When K2Pt3Te4 (space group Fmmm) is calculated with r²SCAN+rVV10, the energy of formation is -0.6 eV per atom.
In the lab, ScS (Fm-3m) shows a formation enthalpy of -413 kJ/mol, or -2.14 eV/atom (powder, 298 K, mass-loss Knudsen effusion). We ran r2SCAN meta-GGA on ScS (space group P-6m2) and found that its energy of formation is -2.0 eV per atom.
When NaCaScF6 (space group P3) (spin-paired calculation) is calculated with r2SCAN meta-GGA, the energy of formation is -4.0 eV per atom.
We ran r²SCAN+rVV10 on In3P2SCl (space group Pmn21) and found that its energy of formation is -0.6 eV per atom.
When FeCoAs (space group P-62m) is calculated with r2SCAN meta-GGA, the energy of formation is 0.0 eV per atom.
When KIn2C4 (space group P6/mmm) is calculated with r²SCAN+rVV10, the energy of formation is -0.1 eV per atom.
We ran r²SCAN+rVV10 on KCl3 (space group P4/mmm) and found that its energy of formation is -1.2 eV per atom.
We ran r²SCAN+rVV10 on PdAl2S4 (space group I4/m) and found that its energy of formation is -1.0 eV per atom.
We ran r2SCAN meta-GGA on CaRuBH (space group P4/nmm) and found that its energy of formation is -0.5 eV per atom.
When Re3H (space group P6322) is calculated with r2SCAN meta-GGA, the energy of formation is 0.0 eV per atom.
When AuSbI4 (space group C2/m) is calculated with r2SCAN meta-GGA, the energy of formation is -0.3 eV per atom.
When CsOsO3N (space group C2/m) is calculated with r2SCAN meta-GGA, the energy of formation is -1.1 eV per atom.
Experimentally, SbO2 (phase not stated) has a formation enthalpy of -1.568 eV/atom (298 K). When β-SbO2 (space group C2/c) is calculated with r²SCAN+rVV10, the energy of formation is -1.6 eV per atom.
We ran r²SCAN+D4 on GeSiS4 (space group P-42c) and found that its energy of formation is -0.5 eV per atom.
We ran r2SCAN meta-GGA on Nd2TiO2N2 (space group Cmce) (spin-paired calculation) and found that its energy of formation is -2.6 eV per atom.
When Nb2CuN (space group P63/mmc) is calculated with DFT (PBE), the energy of formation is -0.4 eV per atom.